Simulation summary

double perovskite La2MgZrO6 | HSE06 | V/N 13 Å^3/atom
trigonal Zn8Ge8WTe7O48 (No. 149) | r2SCANh | V/N 11 Å^3/atom
triclinic Zn3AuGaS5 (No. 1) | r2SCAN+rVV10 | V/N 20 Å^3/atom
CuAl2-type CrSb2 (I4/mcm), no spin | r²SCAN | V/N 19 Å^3/atom [expt.: CrSb2 (Pnnm): volume = 22.59 Å³/atom (diffraction)]
orthorhombic Ni2Te (No. 63) | r2SCAN+rVV10 | V/N 17 Å^3/atom
monoclinic Y2Mo4O15 (No. 14) | r²SCAN | V/N 16 Å^3/atom [expt.: volume = 15.79 Å³/atom (293 K, diffraction)]
trigonal iron thiogallate | vdW-DF-cx | V/N 18 Å^3/atom [expt.: volume = 19.91 Å³/atom (diffraction)]
triclinic CuNbO3F (No. 2) | r2SCANh | V/N 12 Å^3/atom [expt.: volume = 12.44 Å³/atom (diffraction)]
Sc2GaTe (P63/mmc) | r²SCAN | V/N 23 Å^3/atom
monoclinic LiBaBS3 (No. 14) | r²SCAN | V/N 22 Å^3/atom [expt.: volume = 21.44 Å³/atom (diffraction)]
orthorhombic calcium metaplumbate | HSE06 | V/N 14 Å^3/atom
TlGeS2 (Pnma) | r²SCAN | V/N 27 Å^3/atom [expt.: volume = 25.56 Å³/atom (diffraction)]